Simulation summary

ZrTiSe4 (P2/m)
functional: PBE+D3(BJ)
mean atomic volume: 22.4 Å³/atom
experiment: volume = 23.13 Å³/atom (diffraction)

YSc5N6 (C2/m)
functional: PET-OMAD-S (machine-learned potential)
mean atomic volume: 11.7 Å³/atom

nickel(II) telluride (NiTe) (R-3m)
functional: PBE+D3(BJ)
mean atomic volume: 20.3 Å³/atom
experiment: NiTe (P63/mmc): volume = 18.15 Å³/atom (diffraction)

β-tungsten diphosphide
functional: MACE-MPA-0 (machine-learned potential)
mean atomic volume: 14.6 Å³/atom
experiment: volume = 14.64 Å³/atom (diffraction)